Calculated properties

Experiment gives unstrained In2O3 (cubic bixbyite, Ia-3) a band gap of 2.9 eV. With HSE06 hybrid DFT, we obtain for cubic In2O3 (+1.2% (001) biaxial strain) a calculated direct gap Eg,dir of 2.522 eV.
With DFT-LDA, we obtain for CdSiF6 (space group R-3) (+1% biaxial strain in the (10-10) plane) a calculated direct gap Eg,dir of 4.895 eV.
With RS-DDH, we obtain for CB4Cl6O (space group R3m, rhombohedral) a calculated direct gap Eg,dir of 7.073 eV.
With HSE06 hybrid DFT, we obtain for Mg2Cd2STe3 (space group Pmm2, orthorhombic) a calculated direct gap Eg,dir of 1.971 eV.
With TPSSh, we obtain for Ba3NF3 (space group Pm-3m, cubic) a calculated direct gap Eg,dir of 1.441 eV.
Calculations on the potassium indium sulfide KInS2 (space group I-4m2, tetragonal) with LMBJ yield a calculated direct gap Eg,dir of 3.091 eV.
With HSE06 hybrid DFT, we obtain for the rubidium sodium lithium phosphide RbNaLiP (space group R3m, rhombohedral) (with the lattice vectors of RbNaLiAs) a calculated direct gap Eg,dir of 0.667 eV.
Calculations on the barium hafnium selenide Ba2HfSe4 (space group I4/mmm, tetragonal) (+1% (001) biaxial strain) with r2SCAN meta-GGA yield a calculated direct gap Eg,dir of 1.041 eV.